Calculated properties

compound; symmetry; case; theory; theoretical lowest direct band-gap energy E_dir [eV]; experiment
ilmenite-type zinc metatitanate; R-3, #148; -; DFT (r2SCAN); 3.523; band gap 3.06 eV
antimony oxysulfide; C2/m, #12; two-dimensional (2D) nanosheet, 1 layer; rev-vdW-DF2; 1.787; -
(010) Si2GeN4 surface; P2_1/m, #11; 4.4 Å film; PBE+D3(BJ); 0.803; -
(010) ordered Ge0.5Si0.5O2 surface; Cmmm, #65; 15.3 Å film; HSE06@PBE; 4.063; -
(110) alpha-elemental tin surface; -; 9.3 Å film, hydrogen-capped; DFT-PBEsol; 0.533; bulk Sn (α, Fd-3m): band gap 0.0 eV (0 K)
(11-20) ordered Ga0.75Al0.25Sb surface; P3m1, #156; 6.5 Å film; DFT-PBEsol; 0.459; -
(010) zirconium(IV) sulfide surface; P2_1/c, #14; 12.7 Å film; PBE0@PBE; 2.732; -
ordered Sn0.5Ge0.5O2; Cmmm, #65; -; HSE06@PBE; 2.381; -
(110) zinc-blende gallium(III) nitride surface; -; 4.9 Å film; HSE06@PBE; 2.811; bulk GaN (zincblende, F-43m): band gap 3.3 eV (0 K, direct)
(001) Cs2CdF4 surface; I4/mmm, #139; 7.4 Å film; hybrid DFT (HSE06); 6.492; -
Ruddlesden–Popper KLaTiO4; -; -; DFT-PBEsol; 2.560; band gap 4.09 eV (powder)
(111) cubic lead difluoride surface; -; 13.8 Å film; PW91; 4.377; bulk PbF2 (CaF2 type, Fm-3m): band gap 5.0 eV (approximate)
(100) ordered CdS0.5Se0.5 surface; Pmn2_1, #31; 4.2 Å film; DFT (r2SCAN); 2.394; -
(11-20) SrCuSb surface; P6_3/mmc, #194; 8.9 Å film; WC; 0.961; -
sodium tetrathioantimonate; I-43m, #217; -; HSE06@PBE; 3.112; -
CdHgSSe; R3m; -; hybrid DFT (HSE06); 0.733; -